DFT results

Ni1 P4 Pb3 (No. 121), at a pressure of 4 GPa | PBE | lattice constant a: 5.794 Å | lattice constant c: 11.66 Å | density: 6.824 g/cm³ | mean distance to the nearest neighbour: 2.341 Å | mean distance from the Pb site to its 4 nearest neighbours: 2.657 Å
O6 Pb2 Ti1 Zr1 (No. 25), (010) biaxial strain, ε = +0.5% | r2SCAN | energy relative to the unstrained cell: 0.216 meV/atom | mean in-plane stress, positive in tension: 0.950 GPa
C1 N3 Zr6 (No. 146), +1.5% uniaxial deformation along [0001] | r2SCAN | mean transverse strain: -0.350 %
Hf1 Nb1 O8 Ti2 (No. 6), strained +3.6% in shear between [100] and [010] | PBE | mean distance to the nearest neighbour: 1.986 Å | shortest distance from Nb to its first shell of neighbours: 1.958 Å | longest distance from Nb to its first shell of neighbours: 2.068 Å
Co1 Ni3 Pt2 (No. 8), (100) biaxial strain, ε = +2.4% | PBEsol | longest distance from Pt to its first shell of neighbours: 2.708 Å | strain normal to the (100) plane: -3.025 %
Al2 As1 P1 (No. 160), fixed Ga2PAs cell | B3LYP | calculated band gap: 2.68 eV
GeSi5N8 (Pm) | rev-vdW-DF2 (remark: doubtful: it includes the strain energy of another functional's geometry) | energy of formation: -1.03 eV/atom
K2TaBiO6 (P4/mmm), on the lattice of K2TaNbO6 | r2SCAN | mean distance to the nearest neighbour: 2.141 Å | mean distance from the Bi site to its 6 nearest neighbours: 2.018 Å
As3 Ga1 In2 (No. 156) | r2SCAN | shear modulus (Hill average): 32.28 GPa | Young's modulus (Hill average): 82.24 GPa | elastic constant C11: 107.9 GPa | elastic constant C12: 38.44 GPa | elastic constant C13: 32.73 GPa | elastic constant C33: 121.8 GPa
In1 K1 Se2 (No. 115) | PBEsol (remark: without LO-TO splitting) | top optical phonon: 218 cm-1
BaLaScO4 (I4mm) | SevenNet-0+D3(BJ) (machine-learned potential) | energy of formation: -3.36 eV/atom
I1 Sb1 Ti1 (No. 156), at a pressure of 1 GPa | rVV10 (remark: doubtful: the gap is so narrow that the bands may be crossed or inverted) | calculated smallest direct gap: 0.353 eV
Cr2 Ge6 Ti1 (No. 21) | SevenNet-l3i5 (machine-learned potential) | bulk modulus: 119 GPa
In2AlAs3 (Cm), Cm order | PBEsol (remark: doubtful: it includes the strain energy of another functional's geometry) | energy relative to the Imm2 order: 6.349 meV/atom
Cd2ZnCl6 (P-3m1), +1.5% uniaxial strain along [11-20] | PBE+D3(BJ) | mean electron mass: 0.37 m_e
Cr1 Ni3 Se4 Tl2 (No. 115) | PBE | lattice constant a: 3.920 Å | lattice constant c: 14.10 Å | density: 7.304 g/cm³ | mean distance to the nearest neighbour: 2.580 Å | shortest distance from Cr to its first shell of neighbours: 2.421 Å | longest distance from Cr to its first shell of neighbours: 2.772 Å
Mo1 Te4 W1, isolated sheet | PET-MAD-S 1.6 (machine-learned potential) | lowest optical phonon at the zone centre (negative if imaginary): 65.09 cm⁻¹
HgZn7SeTe7 (Pm), -2% uniaxial strain along [001] | HSE06@PBE | calculated smallest direct gap: 1.388 eV
Ni1 Pd1 Si1 (No. 156) | SevenNet-l3i5 (machine-learned potential) | volume: 13.2 Å³/atom
Cu2 S4 W1, isolated sheet | rev-vdW-DF2 | ionization energy: 5.81 eV
Pt1 Se2 Te2 Zr1, isolated sheet, +1.5% equibiaxial in-plane strain | PBEsol | hole mass (harmonic mean over directions): 0.638 m_e | energy relative to the unstrained cell: 4.195 meV/atom | mean in-plane stress, positive in tension: 1.109 N/m
Cl4 Pb1 Sn1 (No. 166), (11-20) biaxial strain, ε = -3.6% | PBE | volume: 27.9 Å³/atom
Al1 In1 P2 (No. 115), (001) biaxial strain, ε = -1% | B3PW91 | calculated smallest direct gap: 2.826 eV; vs lab value: Al0.5In0.5P (alloy, F-43m): smallest direct gap = 2.69 eV (film, 5 K)
Ge2 O7 Sn1 Zn1 (No. 5) | PBEsol | energy of formation: -1.63 eV/atom